- tetragonal zinc tetraphosphide [P4_12_12]: HSE06 computed electronic band gap 1.55 eV
- monoclinic YPt2Ge2 [C2/m]: r²SCAN maximum ρλ over the transport axes 19.9 ×10⁻¹⁶ Ω m²
- tetragonal Ca2Pd4Sn3Ge [P-4m2]: r²SCAN real part of the dielectric constant at a wavelength of 633 nm -12, imaginary part of the dielectric constant at a wavelength of 633 nm 9.0
- triclinic CoFe3V2(PO4)6 [P1]: r2SCAN+U electron occupation of the 3p subshell per phosphorus atom 1.0, normalized first moment of the occupied P 3p projected density of states about the VBM -5.64 eV, electron occupation of the 2p subshell per oxygen atom 5.1, normalized first moment of the occupied O 2p projected density of states about the VBM -3.42 eV
- orthorhombic pentalithium aluminate [Pmmn]: r²SCAN atomic volume 9.2 Å³/atom; vs expt.: volume 9.35 Å³/atom (diffraction)
- orthorhombic Ca4Pd3Ga [Pmm2]: r²SCAN zz component of the Ga electric-field-gradient tensor in its principal axis system 6.51 ×10²¹ V/m², EFG asymmetry (Ga) 0.14, unsigned quadrupole coupling constant (QCC) of Ga 26.9 MHz, highest pure quadrupole resonance frequency of gallium 13.5 MHz
- Ti3Al5 [Pmmm]: r²SCAN bulk modulus 118 GPa
- MgTiTeO6 [P-31c]: HSE06 computed minimum direct band gap 4.29 eV, computed band gap in the presence of spin-orbit coupling 4.24 eV, computed min. direct gap (incl. SOC) 4.29 eV
- triclinic Li2TiV2O6 [P-1]: HSE06 computed electronic band gap 2.51 eV
- tetragonal BaMg2Hf2O7 [I4/mmm]: HSE06 computed minimum direct band gap 5.67 eV, computed band gap in the presence of spin-orbit coupling 5.20 eV, computed min. direct gap (incl. SOC) 5.56 eV
- tetragonal Ca2Ir5SnSi2 [P4/mbm]: r²SCAN average interband dielectric loss factor ε″ over the 800–2500 nm band 41
- γ-lithium iodate: r²SCAN energy separation between the two highest valence bands 0.00 eV
- tetragonal Sc2HfSb3 [I4/mmm]: r2SCAN+rVV10 intensity reflection coefficient at 450 nm 44 %, intensity reflection coefficient at 550 nm 43 %, intensity reflection coefficient at 633 nm 41 %, intensity reflection coefficient at 650 nm 40 %
- tetragonal TiIr4Zn3 [I4/mmm]: r²SCAN average Bader volume of Ti 8.3 Å³, average Bader volume of Ir 18.2 Å³, average Bader volume of Zn 9.7 Å³
- witherite (BaCO3) [Pnma]: r²SCAN zz component of the Ba electric-field-gradient tensor in its principal axis system 3.05 ×10²¹ V/m², EFG asymmetry (Ba) 0.37, unsigned quadrupole coupling constant (QCC) of Ba 17.4 MHz, highest pure quadrupole resonance frequency of barium 8.91 MHz, zz component of the C electric-field-gradient tensor in its principal axis system 3.07 ×10²¹ V/m², EFG asymmetry (C) 0.01; vs expt.: field gradient asymmetry 0.33 (for Ba, by nuclear magnetic resonance), quadrupole coupling 17.4 MHz (for Ba, for ¹³⁷Ba, by nuclear magnetic resonance)
- hexagonal Zr3NiPdAuZn3 [P-6]: r²SCAN real part of the dielectric constant at a wavelength of 633 nm -0.86, imaginary part of the dielectric constant at a wavelength of 633 nm 31